Calculated properties

Crystal  Symmetry  Case  Method  Remark  Result  measured
KGeF2Cl  P21/m  -  vdW-DF2  doubtful: it includes the strain energy of another functional's geometry  formation energy per atom -2.30 eV per atom  -
CaY5Ru4  P4/mmm  -  MACE-MPA-0 (machine-learned potential)  -  frequency of the lowest Γ-point optical mode (negative values denote imaginary frequencies) 31.15 cm^-1  -
Sr3Ag8In3  C2/m  -  r2SCAN+D3(BJ)  -  average DOS within approximately ±0.4 eV of the Fermi level 0.429 states/eV per atom  -
SrPd4Bi2  -  (001) film, about 11 Å thick (on the ordered crystal's own axes), with Sb for the outermost Bi  DFT-LDA  -  electron work function 4.00 eV  -
Nb2W2S7Te  P1  neutral missing Nb atom (VNb) (4-fold site), supercell size: 24 atoms, reference: pure elements  PET-OMat-S (machine-learned potential)  doubtful: it includes the strain energy of another functional's geometry  formation energy 4.77 eV  -
Cs2MgCl4(1 0 0)  I4/mmm  slab thickness = 10.1 Å  N12-SX  -  calculated smallest direct gap 5.633 eV  -
MgTe  F-43m  Cl substituting for Te, 1 in 16  r2SCAN+D4  -  substitution energy E_sub 0.94 eV  -
In2TeSe  Cm  As substituting for Se, 1 in 9  rVV10  doubtful  total spin moment ms of the cell 0.247 μ_B; largest atomic spin magnetic moment 0.047 μ_B  -
Nb3CN2  R32  Sb dopant on a Nb site (SbNb) (site 1 of 2), 1 out of 24  GGA-PBEsol  -  substitution energy E_sub 6.19 eV  -
Sr2MnO3Cl  P4/nmm  -  r²SCAN  -  atomic volume 15.7 Å^3/atom  volume = 15.54 Å³/atom (diffraction)
MgB7  Imma  Zn substituting for B (site 1 of 5), 1 in 28  LAK  doubtful: it includes the strain energy of another functional's geometry  substitution energy E_sub 4.18 eV  -
K2HgSnSe4(1 0 0)  I-42m  slab thickness = 12.0 Å  HSE  -  ionization potential 6.18 eV  -